Simulation summary

crystal & symmetry & theory & result & measured \\
\hline
SrNi₂Sn₂O₇ & I4/mmm, No. 139 & r²SCAN+U & energy above the convex hull 73 meV/atom; density 6.44 g/cm³; energy of formation including the spin-orbit interaction -1.897 eV atom⁻¹ & - \\
Ti₄AlGe₆Si & I4̄m2, No. 119 & DFT-r2SCAN & free-carrier plasma frequency 2.30 eV; √⟨v_F²⟩ 3.75 ×10⁵ m/s; ρ·λ 36.5 ×10⁻¹⁶ Ω m²; ωp,min 1.35 eV; Drude plasma energy (maximum over directions) 2.66 eV; ρλ product along the best axis 27.5 ×10⁻¹⁶ Ω m² & - \\
ZrRhPd2 & P4/mmm & DFT-r2SCAN & Zr 4d orbital occupancy per atom 2.8; DOS-weighted average of E − EF over occupied Zr 4d states -2.89 eV; Rh 4d orbital occupancy per atom 8.4; DOS-weighted average of E − EF over occupied Rh 4d states -2.18 eV; Pd 4d orbital occupancy per atom 9.2; DOS-weighted average of E − EF over occupied Pd 4d states -3.13 eV & - \\
Cs₂TiTe₂Se & P1̄, No. 2 & r²SCAN+rVV10 & Ti–Se nearest-neighbor distance 2.45 Å; Ti–Te nearest-neighbor distance 2.54 Å; Cs–Se nearest-neighbor distance 3.77 Å & - \\
Hf₅TiIn₂ & I4/mmm, No. 139 & DFT-r2SCAN & g(EF) 0.81 per eV per atom & - \\
MgHf₂Co₂Ir₂Al & P4̄m2, No. 115 & DFT-r2SCAN & logarithmic volume derivative of the magnetic moment 1.67; bulk modulus of elasticity 176 GPa & - \\
C₃H₃O₂N₄I & P1̄, No. 2 & r²SCAN+rVV10 & conduction-band effective mass 5.80 m0 & - \\
Cs₄RhO₅ & I4, No. 79 & DFT-r2SCAN & average partial charge on cesium by Bader partitioning 0.84 e; average partial charge on rhodium by Bader partitioning 1.83 e; average partial charge on oxygen by Bader partitioning -1.04 e & - \\
Fe4Ni & Fmmm & DFT-r2SCAN & g(EF) 0.77 per eV per atom & - \\
elpasolite Cs2NaLaCl6 & Fm-3m & r²SCAN+rVV10 & electron DOS mass mde 30 m0; effective density of states for electrons at T = 300 K 4.2e+21 per cm³; ΔE to next CB 0.08 eV; mh* 2.5 m0; density of states effective mass of holes 9.7 m0; effective valence band density of states (300 K) 7.5e+20 per cm³ & - \\
Ca₂Pd₆P₃ & P6̄2m, No. 189 & DFT-r2SCAN & Pd 4d orbital occupancy per atom 9.3; DOS-weighted average of E − EF over occupied Pd 4d states -3.44 eV; P 3p orbital occupancy per atom 3.9; DOS-weighted average of E − EF over occupied P 3p states -4.32 eV & - \\
MnPdAuIn & F4̄3m, No. 216 & DFT-r2SCAN & interband contribution to ε2 at 0.5 eV 52; interband contribution to ε2 at 0.75 eV 19; interband contribution to ε2 at 1 eV 8.7; interband contribution to ε2 at 1.25 eV 16; interband contribution to ε2 at 1.5 eV 9.9; interband contribution to ε2 at 2 eV 3.4 & - \\
MgCr₂O₄ (magnesium chromite) & Cmcm, No. 63 & r²SCAN+U & shear modulus 105 GPa; Young modulus 268 GPa; Poisson coefficient 0.28; density 4.87 g/cm³; bulk modulus of elasticity 202 GPa; universal anisotropy index A^U 1.2 & bulk modulus 185.4 GPa (with its pressure derivative fixed at 4, by x-ray diffraction under pressure); MgCr2O4 (Fd-3m): density 4.39 g/cm³ (293 K) \\
Tl₃La₂YSe₆ & C2/m, No. 12 & r²SCAN+rVV10 & formation energy from the elements -1.6 eV atom⁻¹ & - \\
PdRh₃Te₆ & R3, No. 146 & DFT-r2SCAN & compression modulus 98 GPa & - \\
AgCuAs2O6 & C2/c & r²SCAN + SOC & electronic band gap at the r2SCAN+SOC level 0.33 eV & - \\
AuScO₂ & R3̄m, No. 166 & DFT-r2SCAN & atomic volume 14 Å³ per atom & - \\
Y₆Ge₂SbSe₃ & C2/m, No. 12 & r²SCAN+rVV10 & ρ × λ (worst axis) 43.4 ×10⁻¹⁶ Ω m² & - \\
BaYBSe₄ & P2₁/m, No. 11 & r²SCAN+rVV10 & valence-band separation Ev1 − Ev2 0.42 eV & - \\
NiCN₂ (nickel carbodiimide) & P6₃/mmc, No. 194 & DFT-r2SCAN & shear modulus 48.3 GPa; Young modulus 130 GPa; Poisson coefficient 0.34; density 4.18 g/cm³; bulk modulus of elasticity 122 GPa; universal anisotropy index A^U 2.8 & - \\
C₁₁H₁₅N₃O₅ & P2₁, No. 4 & r²SCAN+rVV10 & atomic volume 9 Å³ per atom & - \\
TlHfS2Cl & P21/m & r²SCAN+rVV10 & Cl 3p orbital occupancy per atom 5.4; barycentre of the filled part of the Cl 3p band referenced to the valence band edge Ev -2.88 eV & - \\
CaSn(PO₄)₂ & C2/c, No. 15 & DFT-r2SCAN & second-order elastic constant C44 62.8 GPa; second-order elastic constant C55 41.3 GPa; second-order elastic constant C66 51.1 GPa; second-order elastic constant C15 11.9 GPa; second-order elastic constant C25 15.2 GPa; second-order elastic constant C35 3.5 GPa & - \\
Mg₂HfZn₆ & Immm, No. 71 & DFT-r2SCAN & closest Zn–Zn contact distance 2.57 Å; Mg–Zn nearest-neighbor distance 2.75 Å; Hf–Zn nearest-neighbor distance 2.87 Å & - \\
Ti₆GaC₄ & Cmcm, No. 63 & DFT-r2SCAN & Ga-site Vzz 4.42 ×10²¹ V/m²; ηQ(Ga) 0.03; Ga quadrupolar coupling magnitude 18.3 MHz; Ga NQR frequency ν_NQR (highest line) 9.14 MHz & - \\
Y₈C₄O₃ & C2/m, No. 12 & DFT-r2SCAN & formation energy from the elements -1.6 eV atom⁻¹ & - \\
Cs5AuPoO2 & P4/mmm & r²SCAN+rVV10 & conduction-band effective mass 0.93 m0 & - \\
Hf2CS MAX phase & P63/mmc & DFT-r2SCAN & spectral extent of optical hyperbolicity 0.00 eV; average imaginary part of the interband relative permittivity (800–2500 nm) 33 & - \\
La3Co3Zn & Cmcm & DFT-r2SCAN & calculated E_gap 0.0 eV & - \\
Sc3CoGa & Fmmm & DFT-r2SCAN & average partial charge on scandium by Bader partitioning 1.33 e; average partial charge on cobalt by Bader partitioning -2.29 e; average partial charge on gallium by Bader partitioning -1.69 e & - \\
NaTl₃Tc₂O₈ & C2/m, No. 12 & DFT-HSE06 & calculated lowest direct bandgap 1.41 eV & - \\
BiPoO₄ & Cc, No. 9 & DFT-r2SCAN & energy above the convex hull 31 meV/atom; atomisation energy per atom 3.70 eV atom⁻¹; density 8.99 g/cm³; energy of formation including the spin-orbit interaction -0.868 eV atom⁻¹ & - \\